rutile ZnF₂; rev-vdW-DF2; orientation-averaged shear modulus G 34.5 GPa; isotropic Young's modulus 93.4 GPa; isotropic Poisson ratio ν 0.352; C11 120 GPa; C12 93.2 GPa; C13 87.6 GPa [expt.: shear modulus 39.33 GPa (rutile, 298 K, Hill average of single-crystal constants, ultrasonic pulse), Poisson's ratio 0.334 (rutile, 296 K, Hill average from single-crystal elastic constants, ultrasonic pulse), C11 125.5 GPa, C12 91.8 GPa, C13 83 GPa]
Zr3Al in Pm-3m; GGA-PBE; orientation-averaged shear modulus G 55.4 GPa; isotropic Young's modulus 140 GPa; isotropic Poisson ratio ν 0.266; C11 148 GPa; C12 76.1 GPa; C13 76.1 GPa [expt.: Young's modulus 135 GPa (L1_2)]
HfNiSn half-Heusler; optB88-vdW; orientation-averaged shear modulus G 76.6 GPa; isotropic Young's modulus 192 GPa; isotropic Poisson ratio ν 0.254; C11 241 GPa; C12 74.5 GPa; C13 74.5 GPa [expt.: shear modulus 65.9 GPa (half-Heusler, isotropic polycrystal, printed as c44, RUS), Young's modulus 161.1 GPa (half-Heusler, polycrystal, RUS), Poisson's ratio 0.223 (half-Heusler, polycrystal, hot-pressed)]
γ-CuI in F4̄3m; vdW-DF3-opt2; orientation-averaged shear modulus G 14.2 GPa; isotropic Young's modulus 38.5 GPa; isotropic Poisson ratio ν 0.354; C11 54.6 GPa; C12 38.5 GPa; C13 38.5 GPa [expt.: C11 45.1 GPa (sphalerite), C12 30.7 GPa (sphalerite)]
Rh; r2SCAN0; orientation-averaged shear modulus G 187 GPa; isotropic Young's modulus 467 GPa; isotropic Poisson ratio ν 0.249; C11 501 GPa; C12 215 GPa; C13 215 GPa [expt.: shear modulus 147 GPa (fcc, 298 K, annealed), Young's modulus 372 GPa (fcc), Poisson's ratio 0.26 (fcc), C11 413 GPa (fcc, 300 K), C12 194 GPa (single crystal)]
gamma-Sn₃N₄; HSE06+D3; orientation-averaged shear modulus G 114 GPa; isotropic Young's modulus 289 GPa; isotropic Poisson ratio ν 0.270; C11 310 GPa; C12 159 GPa; C13 159 GPa [expt.: shear modulus 64 GPa (γ, spinel, nanoindentation)]
cubic Sc₂O₃; revPBE; orientation-averaged shear modulus G 77.5 GPa; isotropic Young's modulus 200 GPa; isotropic Poisson ratio ν 0.289; C11 255 GPa; C12 109 GPa; C13 109 GPa [expt.: shear modulus 90.5 GPa (on a polycrystal), Young's modulus 229 GPa (powder, sonic resonance), Poisson's ratio 0.288 (polycrystal, 99.8% dense, ultrasonic pulse-echo)]
monoclinic CaSi₂O₅; vdW-DF2; orientation-averaged shear modulus G 68.4 GPa; isotropic Young's modulus 179 GPa; isotropic Poisson ratio ν 0.308; C11 234 GPa; C12 80.6 GPa; C13 80.5 GPa